monoclinic ordered BaHg2Si1.5Ge0.5O7 [Pm]
functional: GGA-PBEsol
mean electron mass: 0.38 m_e

bcc niobium, uniaxial strain ∥ [001]: -3%
functional: BEEF-vdW
volume: 18.1 Å³/atom
experiment: unstrained Nb (Im-3m): volume 17.98 Å³/atom (diffraction)

monoclinic ordered Pb2CdTe0.5S0.5Se2 [C2], -0.8% biaxial strain parallel to (100)
functional: M06-SX
calculated band gap: 0.84 eV

cubic InPdCoHf [P-43m]
functional: GGA-PBEsol
volume: 15.9 Å³/atom

monoclinic Mg2TeO5 [C2/c]
functional: r²SCAN
volume: 11.0 Å³/atom

Hf2V3N5 [P-6m2]
functional: DFT-LDA
remark: doubtful: it includes the strain energy of another functional's geometry
energy of formation: -1.49 eV/atom

CdCu2ZnO4 [Imm2]
functional: rev-vdW-DF2
density of states within about 0.2 eV of the Fermi level: 0.406 states/eV per atom

CrB-type niobium monoboride [Cmcm], +2% biaxial strain parallel to (010)
functional: GGA-PBEsol
reflectance at 589 nm: 52.58 %
refractive index at 589 nm: 3.215
extinction coefficient at 589 nm: 3.059
refractive index at 193 nm: 1.937
extinction coefficient at 193 nm: 2.498

monoclinic ordered Ba1.5Sr0.5ZnO3 [C2]
functional: MACE-MPA-0 (machine-learned potential)
volume: 17.6 Å³/atom

monoclinic Ni8Co2Mn [C2/m]
functional: MACE-MPA-0 (machine-learned potential)
bulk modulus: 193 GPa

hexagonal AlIrLu [P-62m]
functional: HISS
calculated band gap: 0.00 eV

tetragonal AlCu4Lu5 [P4/mmm]
functional: PET-OMat-S (machine-learned potential)
elastic constant C44: 46.43 GPa
Poisson's ratio (Hill average): 0.284
longitudinal speed of sound in a polycrystal: 3.601 km/s
transverse speed of sound in a polycrystal: 1.977 km/s
elastic Debye temperature: 242.2 K

orthorhombic Zn4Rh3Ru3Cr2 [Pmmm]
functional: GGA-PBEsol
remark: doubtful
net moment: 0.22 μB/atom

cubic RuTi3 [Pm-3n]
functional: GGA-PBEsol
density of states within about 0.2 eV of the Fermi level: 1.405 states/eV per atom

rhombohedral Ge7S2SeTe4 [R3m], +0.8% biaxial strain parallel to (0001)
functional: SevenNet-l3i5 (machine-learned potential)
volume: 25.7 Å³/atom

tetragonal CuAg2SbTe4 [I-4]
functional: PET-MAD-S 1.6 (machine-learned potential)
volume: 31.5 Å³/atom

Ba3Te2O9 [R-3m]
functional: r²SCAN
shear modulus (Hill average): 58.66 GPa
Young's modulus (Hill average): 147.6 GPa
elastic constant C11: 207.9 GPa
elastic constant C12: 63.01 GPa
elastic constant C13: 56.08 GPa

hexagonal Mo4GeC2As [P-6m2], in the Cr4GeC2As lattice
functional: r²SCAN
density of states within about 0.2 eV of the Fermi level: 0.503 states/eV per atom

VTi2Si2C5 [P3m1], +3% biaxial strain in the (11-20) plane, other dimensions held
functional: GGA-PBEsol
calculated band gap: 0.00 eV

orthorhombic Pt5Re3 [Cmmm]
functional: GGA-PBEsol
volume: 14.7 Å³/atom

Ti2FeRuCo2Al2 [P-4m2]
functional: r²SCAN
energy of formation: -0.61 eV/atom

rhombohedral ordered Hg0.5Mg0.5S [R3m]
functional: PBEsol+D3(BJ)
volume: 23.3 Å³/atom

trigonal NiIr2Mo3Si3 [P3m1]
functional: GGA-PBEsol
volume: 15.7 Å³/atom

PdGa2F8 [C2/m], at 2 GPa
functional: SCAN0
calculated smallest direct gap: 4.008 eV